Computed values

PBEsol gives YCo$_{2}$Ag [P4/mmm] (on the lattice of ScCo2Ag) a net magnetization of 0.40 μB/atom.
r²SCAN+D3(BJ) predicts that Ti$_{2}$CuAl$_{3}$ [R$\bar{3}$m] has a net magnetization of 0.30 μB/atom.
r2SCAN gives Fe$_{3}$CoNi$_{2}$ [Pmmm] a net magnetization of 1.93 μB/atom.
HISS gives GeCu$_{2}$O$_{4}$ [Fddd] (+2% biaxial strain in the (110) plane) a net magnetization of 0.00 μB/atom.
PBEsol+SOC predicts that CoHgC$_{4}$N$_{4}$Se$_{3}$S [P1] has a net magnetization of 0.21 μB/atom.
LDA predicts that Ba2 La1 O6 Ru1 [R-3] (biaxial ε∥ = -1.5%, (0001) plane) (remark: not the ground state) has a net magnetization of 0.29 μB/atom.
AM05 predicts that CoCu$_{5}$ [Cmmm] has a net magnetization of 0.21 μB/atom.
TASK gives Mn$_{2}$GeTe$_{4}$ [I$\bar{4}$2m] a net magnetization of 0.00 μB/atom.
AM05 gives Hf$_{3}$VO$_{8}$ [Immm] a net magnetization of 0.08 μB/atom.
AM05 gives MgFe$_{2}$O$_{3}$ [C2/m] (at 4.5 GPa) (remark: not the ground state) a net magnetization of 0.00 μB/atom.
r2SCAN predicts that CuPtF$_{6}$ [R$\bar{3}$] (+2% uniaxial strain along [0001]) has a net magnetization of 0.12 μB/atom.
PBEsol predicts that Mn$_{3}$CoSn$_{8}$ [P422] (remark: doubtful) has a net magnetization of 0.01 μB/atom.
PBEsol+SOC predicts that rhombohedral europium oxyfluoride has a net magnetization of 1.99 μB/atom.
WC gives CuNi$_{2}$Co$_{3}$ [P4/mmm] (on the lattice of PtNi2Co3) a net magnetization of 1.10 μB/atom.
r²SCAN+SOC gives CoAlGe [P4/nmm] (+1% biaxial strain in the (110) plane) a net magnetization of 0.19 μB/atom.
Experiment gives Mn2CoIn (F-43m) a saturation moment per atom of 0.475 μB (polycrystal, 5 K, SQUID). PBEsol+SOC gives Mn$_{2}$CoIn [F$\bar{4}$3m] (remark: not the ground state) a net magnetization of 1.98 μB/atom.
r²SCAN+rVV10 gives TiV$_{2}$CN$_{2}$ [P3m1] (on the lattice of TiW2CN2) a net magnetization of 0.30 μB/atom.
rVV10 predicts that Sc$_{3}$VO$_{4}$Br$_{4}$ [Fmm2] has a net magnetization of 0.17 μB/atom.
PBEsol gives Ir$_{2}$PtNi [I$\bar{4}$m2] (on the lattice of Ir2CoNi) a net magnetization of 0.00 μB/atom.
LDA predicts that CrAs$_{2}$ (chromium diarsenide) [Pnnm] (remark: not the ground state) has a net magnetization of 0.67 μB/atom.
r²SCAN+rVV10 predicts that HgCrF6 [R-3] has a net magnetization of 0.25 μB/atom.
PBEsol+SOC predicts that ErInCu4 [F-43m] has a net magnetization of 0.42 μB/atom.
r2SCAN gives Cr2Se3 [R-3c] a net magnetization of 1.20 μB/atom.
PBEsol predicts that NiIr$_{3}$Co$_{4}$ [C222] has a net magnetization of 0.69 μB/atom.
HSE06 gives Pt$_{8}$NiPd [P4/m] (+1.6% biaxial strain in the (001) plane, other dimensions held) a net magnetization of 0.56 μB/atom.
MS-B86bl predicts that TiFeB$_{2}$ [Amm2] has a net magnetization of 0.46 μB/atom.
PBEsol predicts that Na$_{2}$TiCrS$_{4}$ [P2/m] (remark: doubtful) has a net magnetization of 0.26 μB/atom.
r²SCANh gives Gd$_{3}$GaO$_{6}$ [R3] a net magnetization of 2.10 μB/atom.
HSE06 gives YCo$_{2}$NiB [P4/mmm] (on the lattice of YRh2NiB) a net magnetization of 0.74 μB/atom.
HSE03 predicts that MnRu$_{4}$Ga$_{3}$ [R$\bar{3}$m] (on the lattice of MnCo4Ga3) has a net magnetization of 0.29 μB/atom.
r²SCAN+rVV10 gives CuSnF$_{6}$ [P$\bar{1}$] a net magnetization of 0.12 μB/atom.
PBEsol predicts that ScFeO$_{3}$ [Amm2] (on the lattice of TiFeO3) has a net magnetization of 0.81 μB/atom.